DFT results

OFR2 gives Au2IrRu in I-4m2 a calculated band gap of 0.00 eV.

When CuOSeY (tetragonal, P4/nmm) at ambient pressure is measured, the optical gap is 2.58 eV (powder, direct, diffuse reflection). HSE06 predicts that CuOSeY in P4/nmm (at 2.5 GPa) has a calculated band gap of 2.56 eV.

evGW0@r²SCAN predicts that ordered Ga0.2Al0.8N in I4/m (+1.5% uniaxial strain along [001]) has a calculated band gap of 5.08 eV.

LAK predicts that Al6CuLa2Zn in P4mm has a calculated band gap of 0.00 eV.

DD-RSH-CAM gives Ag4Br5Na in I4/mmm a calculated band gap of 3.38 eV.

PBEsol gives Nb2Ni3Pt6Sc in C2/m a calculated band gap of 0.00 eV.

LC-ωPBE gives AgBaO4 in P-1 a calculated band gap of 7.78 eV.

mBEEF predicts that PS4Zn2 in I-42m (on the lattice of Cu2PS4) has a calculated band gap of 0.00 eV.

HISS gives Ga2Ni3Y in Cmmm a calculated band gap of 0.00 eV.

HSE06 predicts that calcium dioxide (CaO2) in Cmcm (-3% biaxial strain in the (001) plane) has a calculated band gap of 4.61 eV.

HSE06 predicts that CaCo2Si2 in I4/mmm (-1.2% biaxial strain in the (001) plane) has a calculated band gap of 0.00 eV.

HSE06 gives Cd2RaSb2 in P-3m1 a calculated band gap of 0.45 eV.

DD-RSH-CAM+SOC gives GeOS in Cm a calculated band gap of 2.66 eV.

GW (G0W0@r²SCAN) gives ordered In0.75Ga0.25P0.75As0.25 in Cm (+2.4% biaxial strain in the (001) plane, other dimensions held) a calculated band gap of 0.79 eV.

revM11 predicts that Cd2MgS3 in P-3m1 has a calculated band gap of 6.58 eV.

r2SCAN predicts that ordered Hf0.5Zr1.5CN in Pmmm (on the lattice of HfTi3C2N2) has a calculated band gap of 0.00 eV.

HSE06 predicts that Ag2LiS4Sb in I-4 (-0.5% uniaxial strain along [110]) has a calculated band gap of 1.98 eV.

SOGGA predicts that C2NbSi2Ti3 in Pmm2 has a calculated band gap of 0.00 eV.

HSE06 predicts that As2LuO8Sc in I-4m2 (+1.5% shear strain between [001] and [100]) has a calculated band gap of 5.95 eV.

HSEsol predicts that LiZrSe2 in P-3m1 (+0.75% uniaxial strain along [0001]) has a calculated band gap of 0.00 eV.

HISS gives Al5As3Bi3In in P3m1 a calculated band gap of 0.59 eV.

HSE06 predicts that O7Sc2Ti2 in C2/m (on the lattice of Sc2Si2O7) has a calculated band gap of 5.43 eV.

Measurements on Zn2SiO4 (willemite, R-3) find a band gap of 5.4 eV. OFR2 gives Zn2SiO4 in Cmc21 a calculated band gap of 2.25 eV.

r²SCANh gives HgLi2S2 in I4/mmm a calculated band gap of 1.80 eV.

HISS+SOC predicts that LiLuNiSn in F-43m has a calculated band gap of 0.50 eV.

HSE06 predicts that ordered AlP0.25As0.75 in R3m (+2% biaxial strain in the (0001) plane) has a calculated band gap of 2.03 eV.

HSE06 gives ilmenite-type zinc metagermanate in R-3 (+2.4% biaxial strain in the (0001) plane) a calculated band gap of 3.95 eV.

In experiments on In0.25Ga0.75N (alloy, wurtzite, P63mc), the band gap is 2.71 eV (film, spectroscopic ellipsometry). HSE06 gives ordered In0.25Ga0.75N in R3m a calculated band gap of 1.75 eV.

In experiments on unstrained LaGaO3 (orthorhombic perovskite, Pnma), the band gap is 4.4 eV. HSE06 predicts that orthorhombic perovskite lanthanum gallium oxide (+4.5% shear strain between [001] and [010]) has a calculated band gap of 5.36 eV.

HSE06 gives HgMg3S2Se4Zn2 in P1 a calculated band gap of 2.41 eV.

DD-RSH-CAM gives BaZrF6 in Fm-3m (on the lattice of SrZrF6) a calculated band gap of 13.56 eV.

r²SCAN+SOC predicts that InNbTa in I4mm has a calculated band gap of 0.00 eV.